Simulation summary

We ran LDA on MgHgZnSe3 (space group No. 44) and found that its mh* (harmonic average over directions) is 0.206 m_e.
We ran HSE on Mg4ZnS5 (space group R3m) (-1.5% uniaxial strain along [11-20]) and found that its calculated Eg (direct) is 3.868 eV, its energy difference ΔE with respect to the unstrained lattice is 1.072 meV atom⁻¹ and its applied uniaxial stress (σ > 0 for tension) is -1.014 GPa.
We ran MACE-MPA-0+D3(BJ) (machine-learned potential) on BiAgSeTe (space group No. 166) and found that its volume is 28.2 A^3/atom.
When SnGeSeTe (space group R3m) is calculated with r²SCAN, the volume is 28.2 A^3/atom.
We ran HSE on Mg4SeSTe2 (space group Aem2) and found that its calculated Eg (direct) is 3.083 eV.
When SrLaCu2Ge12 (space group No. 139) (ε_biax = +1% in the (100) plane) is calculated with r²SCAN, the near-Fermi-level density of states (DOS, window half-width ≈ 0.4 eV) is 0.391 states/eV per atom, the energy difference ΔE with respect to the unstrained lattice is 0.881 meV atom⁻¹ and the average in-plane normal stress (+ tensile, − compressive) is 0.558 GPa.
When Au7Ag2 (space group No. 162) is calculated with HSE, the calculated band-gap energy is 0.00 eV.
When MoRu4Cu (space group No. 97) is calculated with r²SCAN, the near-Fermi-level density of states (DOS, window half-width ≈ 0.2 eV) is 1.228 states/eV per atom.
When TiAs4 (space group Cmmm) is calculated with HSE06+D3(BJ), the volume is 18.4 A^3/atom.
We ran GGA-PBEsol on AuBiOS (space group Cmme) and found that its reflectivity R(λ = 589 nm) is 39.14 %, its refractive index at a wavelength of 589 nm is 3.952, its extinction coefficient at 589 nm is 1.204, its refractive index at a wavelength of 193 nm is 1.427 and its extinction coefficient at 193 nm is 2.094.
When B4NP2As (space group Pmm2) (at 1 GPa) is calculated with r²SCAN+D3(BJ), the unit-cell parameter a is 3.084 angstrom, the length of lattice vector b is 6.908 angstrom, the c is 5.368 angstrom, the density ρ is 2.819 g cm⁻³, the mean nearest-neighbour distance is 1.711 angstrom and the smallest first-neighbour distance of phosphorus is 1.737 angstrom.
When BaMoH6 (space group No. 166) is calculated with EV93, the calculated band-gap energy is 0.00 eV.
We ran HSE on Sn3Ge3Se5Te (space group No. 99) (ε_biax = +1.6% in the (001) plane) and found that its calculated Eg (direct) is 0.607 eV, its energy difference ΔE with respect to the unstrained lattice is 5.229 meV atom⁻¹ and its average in-plane normal stress (+ tensile, − compressive) is 2.036 GPa.
When Cs2LiNF6 (space group No. 225) (under 3 GPa pressure) is calculated with WC, the volume is 13.6 A^3/atom.
We ran GFN1-xTB (tight binding) on Zr3TiSe8 (space group No. 44) and found that its volume is 24.3 A^3/atom.
We ran LAK on In4SiO8 (space group C2/m) (remark: doubtful: it includes the strain energy of another functional's geometry) and found that its ΔEf is -2.02 eV per atom.
When HfZrMo4O16 (space group No. 6) (ε_biax = -0.8% in the (001) plane) is calculated with r²SCAN, the unit-cell parameter a is 7.256 angstrom, the length of lattice vector b is 5.844 angstrom, the c is 9.223 angstrom, the density ρ is 3.862 g cm⁻³, the mean nearest-neighbour distance is 1.784 angstrom and the smallest first-neighbour distance of molybdenum is 1.697 angstrom.
We ran GGA-PBEsol on Ir8Li3ZnGe4 (space group I4/mmm) (on the lattice of Co8Li3ZnGe4) and found that its mean nearest-neighbour distance is 2.413 angstrom and its ⟨d⟩ from the Ir site to its 14 NNs is 2.595 angstrom.
We ran HSE on TaVCo3Cu (space group R3m) (remark: without LO-TO splitting) and found that its ω_max(Γ) is 437 cm⁻¹.
We ran r²SCAN on Nb8Ni3Au (space group C2/m) and found that its density ρ is 9.680 g cm⁻³, its mean nearest-neighbour distance is 2.674 angstrom, its unit-cell parameter a is 8.450 angstrom, its length of lattice vector b is 7.098 angstrom, its c is 6.724 angstrom and its interaxial angle β in the conventional cell is 108.3 °.
We ran BEEF-vdW on BaEuIrZn6 (space group No. 156) and found that its calculated band-gap energy is 0.00 eV.
When Ba4Mg3Zn (space group No. 123) ((001) plane strained biaxially by +2.4%, remaining dimensions unchanged) is calculated with r²SCAN, the mean nearest-neighbour distance is 3.751 angstrom, the smallest first-neighbour distance of zinc is 3.649 angstrom and the maximum distance from Zn to its first-shell neighbors is 3.649 angstrom.
When BaCu2O2 (space group I41/amd) is calculated with optB88-vdW, the calculated band-gap energy is 1.73 eV.
We ran HSE on tetragonal GdNbO4 (ε_biax = -1.2% in the (001) plane) and found that its calculated band-gap energy is 5.51 eV. Experiment gives GdNbO4 (C2/c) an optical gap of 4.93 eV (from a fit that allows for excitons, at an unstated temperature, by diffuse reflectance, on a powder).